Crystal  Space group  Case  expt.  Method  Remark  Atomic volume [Å3/atom]
KRuF2Cl2  P4/mmm  -  -  DFT-PBEsol  -  20.4
Sc5Co  C2/m, #12  -0.5% isotropic strain within the (001) plane  -  DFT-PBEsol  -  20.5
Mo5Ni6Al  Immm, #71  -  -  DFT-r2SCAN  -  12.8
Mn6GaGe  P4/mmm  -1% biaxial strain in the (100) plane  -  HSEsol  doubtful  15.4
CuNbO3  C2/m  +3% uniaxial strain along [100]  unstrained CuNbO3 (C2/m): volume 13.54 Å³/atom (diffraction)  DFT-r2SCAN  -  14.0
Pt5Ga3  Pbam, #55  -  Pt5Ga3 (Cmmm): volume 14.74 Å³/atom (diffraction)  HSE03  -  14.9
Sc4PAsSb2  P2/m  -  -  DFT-PBEsol  -  21.6
Al6N2P3As  P3m1, #156  -1% isotropic strain within the (0001) plane  -  SCAN+rVV10  -  16.8
InGeS3  P-31m, #162  -  -  r2SCAN+rVV10  -  22.5
Hf2OF5  Immm  -  -  DFT-PBEsol  -  17.1
FePt4PdSb  P4/mmm, #123  -  -  DFT-PBEsol  -  16.3
Hf6ZrTiP2  P4/mmm, #123  -  -  DFT-PBEsol  -  21.8
Ba2SnTe3  C2/c, #15  under an applied pressure of 1.5 GPa  -  DFT-PBEsol  -  37.5
SrPd5Ga2  Immm, #71  -1.2% isotropic strain within the (100) plane  -  SevenNet-0 (machine-learned potential)  -  18.3
TaW2S4Se2  Cm, #8  -  -  rev-vdW-DF2  -  19.2
Nb5Mo3  P4/mmm, #123  -0.8% [001] uniaxial strain  -  DFT-PBEsol  -  16.5
Zr3W2  I4/mmm, #139  -0.8% [001] uniaxial strain  -  HSE03  -  19.8
Cd3S2Se  P6_3mc, #186  under an applied pressure of 2 GPa  -  TM  -  25.4
Ti2Ta2CoAl7  Imm2, #44  -0.5% isotropic strain within the (001) plane  -  DFT-PBEsol  -  15.0
SrMn7O12  Im-3  -  -  SevenNet-0 (machine-learned potential)  -  10.7
bismuth telluride  C2/m, #12  under an applied pressure of 1.5 GPa  Bi2Te3 (R-3m) at ambient pressure: volume 33.95 Å³/atom (diffraction)  rev-vdW-DF2  -  32.4
Al5Pt4Mn  P4/mmm  -  -  MACE-MPA-0 (machine-learned potential)  -  14.2
CB4Cl6O  R3m, #160  under an applied pressure of 1 GPa  CB4Cl6O (R3m) at ambient pressure: volume 22.69 Å³/atom (292 K, diffraction)  r2SCAN+D3(BJ)  -  19.7
Ta7Cu6  R-3m, #166  -  -  ADP (force field)  -  15.6
Mg2MnWO6  P2_1/c, #14  ISPIN = 1  -  DFT-r2SCAN  -  9.8
Sr2CoAuIn4  Amm2, #38  -  -  MACE-MPA-0 (machine-learned potential)  -  25.2
ZrTaSTe3  P3m1  +1.5% biaxial strain in the (0001) plane  -  rVV10  -  27.9
NbAu6Ag  C2/m, #12  -2.4% [001] uniaxial strain  -  DFT-PBEsol  -  17.1
K2HfHF5  Amm2, #38  under an applied pressure of 8 GPa  -  DFT-HSE06  -  12.1
YCr2Si2  I4/mmm, #139  -  -  PET-OMat-S (machine-learned potential)  -  16.1
La2Ni4GeSb3  P-4m2, #115  -  -  DFT-r2SCAN  -  19.4
C6H10Cl4N4Pt  P-1, #2  under an applied pressure of 0.5 GPa  C6H10Cl4N4Pt (P-1) at ambient pressure: volume 12.15 Å³/atom (293 K, diffraction)  r2SCAN+D3(BJ)  -  11.9